| formula | symmetry | system | theory | remark | result | expt. |
|---|---|---|---|---|---|---|
| 1T-TiSe2 | P-3m1 | sheet, 2 layers | PBE+D3(BJ) | - | cleavage energy 0.59 J/m² | - |
| MgPb | R-3m | (11-20) surface, 8.9 Å film | WC | - | work function Φ 3.72 eV | - |
| SiGe3 | P-4m2 | - | r²SCAN | - | lattice parameter a 3.968 Å; lattice constant c 5.601 Å | - |
| Zr2CN | P4/mmm | - | rSCAN | - | DOS within ~0.4 eV of EF 0.228 states/eV per atom | - |
| CoNiSi2 | P2_1 | (100) surface, 8.8 Å thick film | PBEsol | - | work function Φ 5.04 eV | - |
| NaTlGa2Te4 | I422 | - | r²SCAN | - | arithmetic mean of the Voigt and Reuss shear moduli 14.20 GPa; Hill-averaged Young's modulus 35.81 GPa; Γ-point frequency of the computational cell's topmost phonon branch 229.3 cm^-1; alloy formation enthalpy from the I4/mcm parent compounds TlGaTe2 and NaGaTe2 -1.326 meV per atom; VRH Poisson's ratio 0.261; longitudinal sound speed in the polycrystalline material 2.701 km s⁻¹ | - |
| SnGeSb2Te5 | Cm | neutral tellurium monovacancy (VTe) (site 4 of 5), cell size N_atoms = 36 | PBEsol | - | mean radial shift ⟨Δr⟩ of the defect's first neighbours (negative if inward) -0.087 Å; largest displacement magnitude among host-lattice atoms 0.471 Å | - |
| Ag5O6I | R-3c | copper substituting for silver (CuAg) (9-fold site), site fraction 1/10 | PBE+D4 | doubtful: it includes the strain energy of another functional's geometry | substitution energy E_sub 0.04 eV | - |
| MnZnOS | P3m1 | - | PBE | - | lattice parameter a 3.651 Å; lattice constant c 5.819 Å; density 4.163 g/cm^3; mean NN distance 2.112 Å; minimum nearest-neighbour distance 1.999 Å | - |
| TaWS4 | Cm | - | PBE+D3(BJ) | - | DOS within ~0.2 eV of EF 0.405 states/eV per atom; arithmetic mean of the Voigt and Reuss shear moduli 43.59 GPa; Hill-averaged Young's modulus 105.8 GPa; VRH Poisson's ratio 0.214 | - |
| Ti3Co20B6 | Fm-3m | neutral B-on-Co antisite (14-fold site), 29-atom cell, from the pure elements | MACE-MPA-0 (machine-learned potential) | - | defect formation energy 1.17 eV | - |
| Ta2W3Ge5Si5 | Cm | neutral Si vacancy (next to 1 Ge, 4 Si, 4 Ta and 1 W), 45-atom cell, from the pure elements | r²SCAN | - | defect formation energy 2.87 eV | - |
| rock-salt lutetium bismuthide | - | (001) surface, 9.2 Å thick film | PBEsol | - | surface formation energy 0.61 J/m² | - |
| LiNi2Tl | P6_3/mmc | cadmium substituting for lithium (CdLi), site fraction 1/6 | PET-OMAD-S (machine-learned potential) | - | substitution energy E_sub 0.44 eV | - |
| NbFeSb (niobium iron antimonide) | F-43m | neutral iron self-interstitial (Fe_i), cell size N_atoms = 24 | PBE | doubtful: the moment doesn't fit the electron count, so bands are partly filled on this k-mesh | total spin magnetic moment of the cell 1.865 Bohr magnetons; largest local magnetic moment (spin contribution) 1.764 Bohr magnetons | - |
| LaNi2Ge2 | I4/mmm | - | PBEsol | - | lattice parameter a 4.155 Å; lattice constant c 9.776 Å; density 7.900 g/cm^3; mean NN distance 2.532 Å; minimum nearest-neighbour distance 2.363 Å | a = 4.186, c = 9.904 Å (ThCr2Si2-type body-centred tetragonal, 300 K, powder XRD) |
| ZnIn2 | I4/mcm | (101) surface, 10.5 Å thick film | PBE | - | theoretical energy band gap 0.00 eV | - |
| HfVSi4 | Amm2 | (010) surface, 5.3 Å thick film | PBE | - | mean NN distance 2.496 Å; z_max − z_min of the slab's atomic positions 3.975 Å; minimum nearest-neighbour distance 2.379 Å | - |
| HfZrTi2O8 | P2 | - | PBEsol+U | - | theoretical widest gap in the density of states around EF 2.972 eV; theoretical HOMO-LUMO gap 2.972 eV | - |
| GaSe | - | sheet | PBE | - | ionization energy 5.82 eV | - |
| WSi2 (tungsten disilicide) | - | (110) slab, ≈11 Å thick, W → Ta substitution at the outermost W sites | PBEsol | - | mean NN distance 2.580 Å; thickness between the outermost atoms 9.117 Å; distance from a substituted site to the nearest host atom in the film 2.602 Å | - |
| Pt2GeSi | P2_1 | (001) surface, 16.3 Å thick film | r2SCAN+D3(BJ)-ATM+SOC | doubtful: it includes the strain energy of another functional's geometry | surface formation energy 1.00 J/m² | - |
| BiSb3Se2Te4 | - | 2D form | PBE | - | electron affinity (EA) 4.34 eV | - |
| Pd2Ga | Pnma | (001) surface, 11.7 Å thick film | r2SCAN+rVV10 | - | work function Φ 4.57 eV | - |